Formula & Symmetry & Case & experiment & Theory & Remark & Result \\
\hline
delta-molybdenum mononitride & P6$_{3}$mc & neutral C at an interstitial site, Mo-rich case, periodic cell with 32 atoms & - & revPBE & doubtful: it includes the strain energy of another functional's geometry & formation energy 3.90 eV \\
trigonal ZnMnOS & P3m1 & - & - & LDA+U & - & net magnetization 1.25 μB per atom \\
monoclinic NbTaK$_{2}$O$_{6}$ & Pm & P on the O site (site 5 of 6), 16.7% P doping & - & PBEsol & doubtful: the moment doesn't fit the electron count, so bands are partly filled on this k-mesh & total spin magnetic moment of the cell 0.667 Bohr magnetons; largest single-site spin moment (m$_{max}$) 0.244 Bohr magnetons \\
rhombohedral AlScY$_{2}$O$_{6}$ & R3 & neutral Y-site vacancy (site 2 of 2), 40 atoms per supercell, pure elements as reference & - & SevenNet-l3i5 (machine-learned potential) & - & formation energy 11.44 eV \\
cubic aluminum antimonide & F$\bar{4}$3m & - & volume = 28.86 Å³/atom (diffraction) & PET-OMat-S (machine-learned potential) & - & average volume per atom 30.2 Å3/atom \\
monoclinic Al$_{4}$ScYN$_{6}$ & Cm & - & - & LDA & - & electron effective mass 0.40 m₀ \\
C49 TiSi2 & Cmcm & (001) surface, 5.3 Å film & TiSi2 (Fddd): work function = 4 eV (approximate mid-value of reported values) & PBE & - & WF 4.25 eV \\
trigonal Mo$_{4}$S$_{5}$Se$_{3}$ & P3m1 & neutral Se-site vacancy (site 3 of 3), 36-site supercell & - & r2SCAN & - & calculated widest band gap in the vicinity of the Fermi level 0.274 eV; calculated HOMO-LUMO gap 0.274 eV \\